Simulation summary

crystal; symmetry; case; functional; remark; result; lab value
Zn4Ti3Ge3O16(10-11) surface; No. 155; -; r²SCAN; -; surface energy per unit area 1.09 J/m²; -
Y3BiO7; No. 63; neutral oxygen vacancy; HSE06; -; net moment change per monovacancy (ΔM_vac) 0.00 μB; -
barium copper sulfur fluoride; No. 129; -; HSE06; -; "calculated direct band gap 2.83 eV; calculated fundamental gap including spin–orbit effects 2.83 eV; density ρ 5.45 g/cm^3; formation energy with respect to competing phases -8 meV/atom"; band gap = 3.2 eV (P4/nmm, 298 K, bulk, undoped), band gap = 3.2 eV (optical measurement)
thortveitite-type cadmium pyrovanadate; -; -; HSE06; -; average volume per atom 14.2 Å3/atom; Cd2V2O7 (P-1): volume = 12.79 Å³/atom (296 K, diffraction)
NbVC2; No. 166; -; r²SCAN; -; "density ρ 6.88 g/cm^3; formation energy with respect to competing phases 85 meV/atom; cohesive energy 7.12 eV per atom; electronic density of states at the Fermi level N(E_F) 0.39 per eV per atom"; -
Ti19Ge4N16; No. 166; -; PBEsol; -; "density ρ 5.78 g/cm^3; formation energy with respect to competing phases 13 meV/atom; electronic density of states at the Fermi level N(E_F) 0.46 per eV per atom"; -
HfSn4O10(105) surface; No. 51; -; r²SCAN; -; surface energy per unit area 1.47 J/m²; -
KCr21S36; P-3m1; -; r²SCAN; -; "relative area of the most exposed facet family in the Wulff construction 78 %; flatness of the equilibrium crystal shape 7.94; elongation of the equilibrium morphology 1; energy of formation for a particle 5 nanometres in size -0.878 eV per atom"; -
AlWO4; No. 12; -; r²SCAN; -; formation enthalpy -2.72 eV per atom; -
KHf2GeTe2; P63/mmc; face: (0 0 1); r2SCAN+rVV10; -; proportion of the equilibrium crystal habit covered by {0001} faces 34 %; -
CaIrSi; No. 129; -; PBEsol; -; average volume per atom 19.3 Å3/atom; -
Co3RuPd2; P4/mmm; -; r²SCAN; -; average volume per atom 13.0 Å3/atom; -
Nb3Bi2N; No. 139; -; r²SCAN; -; "modulus of rigidity 28 GPa; Young's modulus of elasticity 71 GPa"; -
RbTlCa6Nb16O32; No. 3; -; r2SCAN, for its lowest face; -; "surface energy γ 0.26 J/m²; WF 2.06 eV"; -
BaBi2Te2O12; No. 147; -; r2SCAN+rVV10; -; average volume per atom 15.4 Å3/atom; -
Fr3SbTe3; No. 198; -; r2SCAN+D4; -; magnetization M 0.00 μB/atom; -
zircon-type scandium phosphate(100) surface; No. 141; -; r²SCAN; -; E_vac − E_VBM 7.93 eV; -
Na9Ir8O24; No. 148; -; r²SCAN; -; formation enthalpy -1.20 eV per atom; -
Zn3(OH)2S2; Fdd2; -; r2SCAN+rVV10; -; "modulus of rigidity 25 GPa; Young's modulus of elasticity 67 GPa"; -
Ti8Ga5N4; No. 187; -; PBEsol; -; compression modulus 161 GPa; -
LiCaLu31O46(111) surface; No. 1; -; r²SCAN; -; surface energy per unit area 1.13 J/m²; -
La16Ni7CoO32; No. 10; -; r2SCAN+U; -; "modulus of rigidity 53 GPa; Young's modulus of elasticity 140 GPa"; -
NaNbS2; P63/mmc; (0001) surface; r²SCAN; -; surface energy per unit area 0.76 J/m²; -
Zn2NF; Pna21; (010) surface; r²SCAN; on (010), C next to Zn, H to N; "dissociative adsorption barrier of gas-phase CH4 (r2SCAN) 1.06 eV; energy barrier for CH4 dissociation from the molecularly adsorbed state (r²SCAN) 1.22 eV; r²SCAN transition state energy for dissociative chemisorption of CH4 1.06 eV; r²SCAN co-adsorption energy of adjacent CH4 fragments -0.88 eV"; -
TaRe24Al4; No. 217; no spin; r²SCAN; -; formation enthalpy -0.13 eV per atom; -
CuMg28MnO32; No. 123; -; r2SCAN+U; the magnetic order is undecided; "maximum magnetic moment on an individual atom 2.64 μB; saturation magnetic polarisation J_s 0.04 T; energy change from FM to the most stable non-FM ordering 0.0 meV per magnetic atom"; -
LiMgBeInTe4; No. 82; -; r2SCAN+rVV10; -; "density ρ 4.62 g/cm^3; formation energy with respect to competing phases 20 meV/atom; cohesive energy 3.21 eV per atom"; -
HfGe2O6; P-31m; -; r²SCAN; -; "density ρ 7.50 g/cm^3; cohesive energy 5.93 eV per atom"; -
Ag2HgGeSe2S2; No. 5; interstitial hydrogen; a hydrogen-like model (on r2SCAN+rVV10's band mass); a hydrogen-like estimate; "distance of the deepest charge transition level from the closer band edge 0.01 eV; position of the defect's donor level below E_CBM 0.01 eV"; -
Rb3Ba5TiNb3O15(O2); P1; -; derived from HSE06, and from the study of self-trapping (r2SCAN, with the carrier's self-interaction removed); -; calculated band gap minus the self-trapped hole level depth 2.66 eV; -
Pd2Hg2PbTe; No. 63; -; r²SCAN; -; calculated band gap E_g 0.00 eV; -
GeSbTe2I; No. 166; -; r2SCAN+rVV10; -; formation enthalpy -0.16 eV per atom; -